First-principles data

Crystal  Symmetry  Case  expt.  Functional  Remark  Volume [Å³ per atom]
RuPt4  I4/mmm  -0.75% biaxial strain in the (001) plane  -  SevenNet-0 (machine-learned potential)  -  15.4
ZrWO₂  P-6, No. 174  at a pressure of 2 GPa  -  MACE-MPA-0 (machine-learned potential)  doubtful: it relaxed to a cell whose proportions differ from the given one's by over 8%  12.7
LuIn₂GaO₆  P-6m2, No. 187  -  -  MACE-MPA-0 (machine-learned potential)  -  13.2
InAlPSb  Pmm2, No. 25  at a pressure of 2 GPa  -  PET-OMAD-S (machine-learned potential)  -  20.9
ordered GaP₀.₂₅As₀.₇₅  R3m, No. 160  -  -  r2SCAN meta-GGA  -  22.1
ordered Sn₀.₅Si₀.₅C  R3m, No. 160  -  -  DFT (PBE)  -  13.4
W5Mo2  Fmmm  -3% biaxial strain in the (001) plane  -  PET-OMat-S (machine-learned potential)  -  15.5
sodium trichloromercurate  Pm-3m, No. 221  -  -  r2SCAN meta-GGA  -  29.0
TiMnO₃-II  -  -  TiMnO3 (R-3): volume = 10.89 Å³/atom (diffraction)  DFT (PBEsol)  not the ground state  10.5
LiMnGaF₆  P321, No. 150  -  -  PBE+U  -  11.9
Mo₂SbS₂  P2₁/m, No. 11  -3% [001] uniaxial strain  unstrained Mo2SbS2 (P21/m): volume = 18.68 Å³/atom (diffraction)  DFT (PBE)  -  19.0
In₂Ga₂PSb₃  Amm2, No. 38  +0.8% (001) biaxial strain  -  PBE+D3  -  30.0
Sn3As2  Pn-3m  -  -  r2SCAN meta-GGA  -  30.7
dinickel germanide  P6₃/mmc, No. 194  +3% [0001] uniaxial strain  -  PET-OMAD-S (machine-learned potential)  -  11.6
CdHgSTe  R3m, No. 160  at a pressure of 0.5 GPa  -  DFT (PBE)  -  31.1
AlB₅N₆  Cm, No. 8  -3.6% (100) biaxial strain  -  GFN1-xTB (tight binding)  -  6.4
beta-divanadium hydride  C2/m, No. 12  -  -  PET-OMAD-S (machine-learned potential)  -  9.3
BST 50/50  Pm, No. 6  -1.2% (001) biaxial strain  -  rigid-ion Morse (force field)  doubtful  12.3
BaSrRu2O6  P4/mmm  -  -  SevenNet-l3i5 (machine-learned potential)  -  13.0
FeCoB  Cm, No. 8  -1.6% [010] uniaxial strain  -  PET-OMat-S (machine-learned potential)  -  8.8
CdZnSn₂O₆  R3, No. 146  +0.5% (0001) biaxial strain  -  SevenNet-0 (machine-learned potential)  -  12.8
SrCaNi₅Zn₅  Cmm2, No. 35  -1.5% [100] uniaxial strain  -  DFT-LDA  -  14.5
IrCoGeSi  P2₁, No. 4  -1.5% [100] uniaxial strain  -  DFT (PBE)  -  13.2
CoNi₃Cu₂Sn₂  Pm, No. 6  +1.6% (010) biaxial strain  -  DFT (PBEsol)  -  13.0
hcp Fe  P63/mmc  at 6 GPa  Fe (Im-3m) at ambient pressure: volume = 11.76 Å³/atom (298 K, diffraction)  r2SCAN meta-GGA  -  9.7
Ba₂CuO₂Te  P4/mmm, No. 123  +0.5% [001] uniaxial strain  -  PET-OMat-S (machine-learned potential)  -  22.9
HfMoZrWO₈  P2, No. 3  -  -  CHGNet 0.3.0 (machine-learned potential)  -  14.2
AuAg₂PdIn  R3m, No. 160  -1.2% (0001) biaxial strain  -  MACE-MPA-0 (machine-learned potential)  -  18.4
Au₂Ag₃Pd₃In₂  Pm, No. 6  ordering with Pm symmetry, 29% of pairs unlike  -  DFT (PBEsol)  -  17.0
Hf₂ZrTi₃N₆  Cm, No. 8  -2% (001) biaxial strain  -  DFT (PBEsol)  -  10.3
CuAu-ordered Ga₀.₅In₀.₅P  P-4m2, No. 115  +1.6% (001) biaxial strain  -  DFT-LDA  -  22.6
NaLaTiO4  I4mm  -  -  DFT (PBEsol)  -  12.7